Simulation summary

[GGA-PBEsol] YLuO3 (space group Pm-3m): ΔEf = -2.86 eV per atom
[HSE06@PBE] γ-yttrium disilicate (space group No. 14), -0.75% equibiaxial strain in (001): calculated minimum direct energy gap = 6.921 eV
[GGA-PBEsol] BCOSc, isolated sheet, in the unit cell of InBCO: lowest q = 0 optical phonon frequency ν_opt (minus sign if imaginary) = -133.9 cm⁻¹
[HSE06@PBE] SiGe3O8 (space group Immm), +3% biaxial strain in the (001) plane: calculated minimum direct energy gap = 3.330 eV
[HSE06@PBE] PbSbAsO6 (space group P-31c): calculated band gap = 3.22 eV
[WC] trigonal Al2CoNi2Ti (space group No. 156), +2% equibiaxial strain in (0001): mean atomic volume = 12.5 Å³ per atom
[GGA-PBEsol] trigonal P2SrZn2 (space group No. 164), +1.5% shear, axes [11-20] and [0001]: calculated minimum direct energy gap = 0.884 eV [experimental value: unstrained P2SrZn2 (P-3m1): smallest direct gap 1.89 eV (powder, diffuse reflectance)]
[GFN1-xTB (tight binding)] In4PAs3 (space group Pmm2), -2.4% biaxial strain in the (001) plane: mean atomic volume = 27.2 Å³ per atom
[MACE-MPA-0 (machine-learned potential)] Zn2SnGeO6 (space group R3): mean atomic volume = 11.1 Å³ per atom
[r²SCAN] hexagonal BiCu3InPd (space group No. 187), 4 GPa: cell length a = 4.537 Å, c lattice constant = 5.532 Å, ρ_calc = 10.45 g/cc, average nearest-neighbour interatomic distance = 2.594 Å, minimum first-shell distance around Bi = 2.619 Å, largest Bi–ligand distance in the first coordination shell = 3.016 Å
[DFT-LDA] Fe4C (space group Pm-3m) (remark: doubtful): magnetization M = 0.97 μB/atom
[GGA-PBE] orthorhombic Ru4Ta3Ti (space group No. 65): ρ_calc = 13.22 g/cc, average nearest-neighbour interatomic distance = 2.691 Å, cell length a = 6.630 Å, lattice constant b = 12.28 Å, c lattice constant = 3.070 Å, average Ta-site bond length (14 nearest neighbors) = 2.924 Å